Calculated properties

According to HISS, monoclinic C14H24Sn2 in #12 (on the lattice of C14H24Ge2) (remark: doubtful) has an effective mass of electrons of 1.79 m0.

At the r2SCAN+rVV10 level, orthorhombic CoC4N2H4Br2 in #65 shows a net magnetic moment μ of 0.08 Bohr magnetons per atom.

According to LDA+SOC, orthorhombic Ir6ZrHf2Sc3 in #65 has a N(E) within ~0.4 eV of EF of 0.550 states/eV per atom.

According to HISS, tetragonal Cu2ScO4 in #88 has a N(E) within ~0.4 eV of EF of 0.126 states/eV per atom, an electron spin polarization in an energy window around EF of 100 % and a maximum atom-resolved spin moment of 0.517 μB.

According to BLYP, tetragonal Au2CsPO4 in #121 (remark: doubtful: it includes the strain energy of another functional's geometry) has a formation energy from the elements of -1.10 eV atom⁻¹.

At the PBEsol level, orthorhombic CrTl2FCl3 in #71 (remark: doubtful: it relaxed to a cell whose proportions differ from the given one's by over 8%) shows a V/N of 23.5 Å3/atom.

According to vdW-DF3-opt1, Ga2Sb2Se3Te3 in P2/m has a V/N of 26.7 Å3/atom.

At the r2SCAN+rVV10 level, rhombohedral CH6F6N3As in #166 (at 4.5 GPa) shows a computed band-gap energy of 3.68 eV.

According to Stillinger-Weber (force field), rhombohedral HgCd4Se2Te3 in #160 (+1.2% uniaxial strain along [11-20]) has a V/N of 31.5 Å3/atom.

According to PBEsol, tetragonal CoTi2 in #140 has a N(E) within ~0.2 eV of EF of 1.358 states/eV per atom.

According to PET-OMat-S (machine-learned potential), tetragonal BiAuCa in #129 has a V/N of 28.1 Å3/atom. Experiment gives BiAuCa (F-43m) a volume of 26.80 Å³/atom (diffraction).

According to PBEsol, tetragonal Rh2CrAg in #123 has a formation energy from the elements of 0.04 eV atom⁻¹.

According to PBEsol+SOC, hexagonal SnCuU in #194 (+1% biaxial strain in the (0001) plane) has a net magnetic moment μ of 0.76 Bohr magnetons per atom.

At the rMS-RPBEl level, tetragonal Pd4Se in #114 shows a N(E) within ~0.4 eV of EF of 0.515 states/eV per atom.

According to PBEsol, Ca2RhZnO6 in C2/m (at 2.5 GPa) has an optical reflectance for 589 nm light of 15.78 %, a refractive index at 589 nm of 1.638, a k (589 nm) of 0.906, a refractive index at 193 nm of 1.667 and a k (193 nm) of 0.749.

At the HSE06 level, monoclinic Rh8RuOs in #10 (-3% biaxial strain in the (100) plane) shows a computed band-gap energy of 0.00 eV.

At the LDA level, C4H6N4O3S2 in P-1 (-1% biaxial strain in the (100) plane) (remark: doubtful) shows an effective mass of electrons of 3.35 m0.

At the HSE06 level, tetragonal VNi2AgS4 in #111 (+2% biaxial strain in the (001) plane, other dimensions held) (remark: doubtful) shows a computed band-gap energy of 1.24 eV.

At the r2SCAN level, Ti4SnC2Se in P-6m2 (at 5 GPa) shows a N(E) within ~0.2 eV of EF of 0.414 states/eV per atom.

At the LDA level, tetragonal Ga3PtCo2 in #123 (on the lattice of Ru2PtGa3) shows a net magnetic moment μ of 0.19 Bohr magnetons per atom.

According to HSE06, trigonal Nb2Na2Se3S in #156 has a computed lowest direct band-gap energy E_dir of 1.370 eV and a harmonic mean of the directional hole effective masses of 0.635 m0.

According to HSE06, orthorhombic Y5AsSe4 in #71 has a N(E) within ~0.2 eV of EF of 0.392 states/eV per atom.

At the r2SCAN level, cubic BeLi2Si in #216 shows a harmonic mean of the directional hole effective masses of 0.111 m0.

According to HSE06, Cd2Mg6S5Te3 in P3m1 (-0.5% biaxial strain in the (0001) plane) has an effective mass of electrons of 0.27 m0.

According to r2SCAN, tetragonal CrCa2O4 in #139 (+1.5% shear strain between [110] and [001]) has a N(E) within ~0.2 eV of EF of 0.354 states/eV per atom, an electron spin polarization in an energy window around EF of 100 %, a maximum atom-resolved spin moment of 1.942 μB, an E_strained − E_unstrained of 0.746 meV/atom and a stress in shear of 1.360 GPa.

According to r2SCAN, Ca2LaInS4 in Cmmm has a calculated density of 3.671 g/cm^3 and a mean nearest-neighbour distance of 2.914 Å.

At the PBEsol+DMFT level, orthorhombic Co4Ir3 in #71 (at 6 GPa) shows a largest paramagnetic-state d-shell local moment at long times of 0.435 μB, a largest equal-time local magnetic moment of any d shell of 1.544 μB and a quasiparticle mass enhancement 1/Z of 1.561.

At the PET-MAD-S 1.6 (machine-learned potential) level, In2Al3As4Bi in I-4m2 shows a bulk modulus B of 58 GPa.

At the WC level, Cd2HgC3N6 in C2/m (remark: doubtful: it includes the strain energy of another functional's geometry) shows a formation energy from the elements of 0.21 eV atom⁻¹.

At the r2SCAN level, orthorhombic Cd2GeSe4 in #42 shows a calculated density of 5.056 g/cm^3 and a mean nearest-neighbour distance of 2.452 Å.

At the MS2 level, VTaGe in I4/mmm shows a computed band-gap energy of 0.00 eV.

According to r2SCAN+SOC, C11b NbSi2 in I4/mmm has a computed band-gap energy of 0.00 eV. In the lab, NbSi2 (phase not stated) shows a band gap of 0 eV (metallic, no gap).